* Ga4TeSe2S (P3m1, No. 156), point defect P(Te), 1 in 4: MACE-MPA-0+D3(BJ) (machine-learned potential) substitutional energy 0.42 eV
* Al2PAs (P3m1): HSE06@PBE calculated minimum vertical band gap 2.598 eV
* NiO (R-3m, No. 166), point defect Cr(Ni), 1 in 14: DFT-PBEsol substitutional energy -1.45 eV
* δ-WN, (11-20) surface, 7.2 Å film: DFT-PBE surface energy 1.78 J/m2
* BiSbTe3 (R3m, No. 160): PBE+D3(BJ) E_form -0.17 eV/atom
* Ga2AlAs3 (Pm, No. 6): revPBE+D3(BJ) harmonic mean of the directional hole effective masses 0.135 m₀
* zinc-blende AlAs (F-43m), (110) surface, 6.1 Å film: PW91 calculated minimum vertical band gap 0.623 eV; vs experiment: bulk AlAs (F-43m): smallest direct gap = 2.9 eV (300 K)
* Li4SiGeO6 (Cm), (010) surface, 9.5 Å film: DFT-PBEsol mean distance to the closest neighbouring atom 1.745 Å, slab thickness between the outermost nuclei 7.847 Å, closest atom–atom distance 1.601 Å
* MnFeCoNi (Pmm2, No. 25), (110) surface, 4.0 Å film: DFT-PBEsol net magnetic moment μ 2.18 μB/atom
* WMo3S8 (P-6m2, No. 187), point defect Ga(W), 1 in 4: PBE+D3(BJ) substitutional energy 4.67 eV
* PbVSe3 (P6_3/mmc, No. 194): DFT-PBE calculated density 7.021 g cm⁻³, mean distance to the closest neighbouring atom 2.683 Å, lattice parameter a 6.930 Å, lattice parameter c 5.631 Å, mean interatomic distance between lead and its 12 nearest neighbouring atoms 3.441 Å
* Pb2SSe (R-3m, No. 166): WC calculated largest eigenvalue gap in the neighborhood of the Fermi level 0.308 eV, calculated energy separation between the highest filled and lowest empty states 0.308 eV; vs experiment: PbS0.5Se0.5 (alloy, Fm-3m): band gap = 0.33 eV (300 K)